Simulation summary

crystal, symmetry, case, expt., theory, remark, volume per atom [Å³/atom]
In6AlAs6Sb, R3m, at 4 GPa, -, HISS+SOC, -, 26
monoclinic BiSc6SbPS3, "C2, no. 5", -, -, GGA-PBEsol, -, 20
orthorhombic CaRbCsBrI3, "Imm2, no. 44", -, -, GGA-PBEsol, -, 45
hexagonal TiS, "P-62m, no. 189", -, TiS (R-3m): volume 14.86 Å³/atom (diffraction), HSE, -, 16
LaAs2, P21/c, -, "LaAs2 (Cc): volume 24.90 Å³/atom (295 K, diffraction)", SevenNet-0 (machine-learned potential), -, 25
monoclinic BiPbO2F, "P21/m, no. 11", -, -, SevenNet-0 (machine-learned potential), -, 19
tetragonal Ga2SrSiN4, "I-42m, no. 121", -, -, GGA-PBEsol, -, 12
tetragonal In2Au, "I4/mcm, no. 140", -, In2Au (Fm-3m): volume 22.91 Å³/atom (diffraction), PET-OMat-S (machine-learned potential), doubtful: it relaxed to a cell whose proportions differ from the given one's by over 8%, 24
monoclinic Bi2SnIn2, "C2/m, no. 12", "biaxial ε∥ = +0.5%, (100) plane", -, HSE, -, 29
MgCu4In, F-43m, -, -, rVV10, -, 15
tetragonal Rb2Cs2OI2, "I4/mmm, no. 139", -, -, r²SCAN+D3(BJ)-ATM, -, 42
Ca3STe2, P-3m1, -, -, GGA-PBEsol, -, 28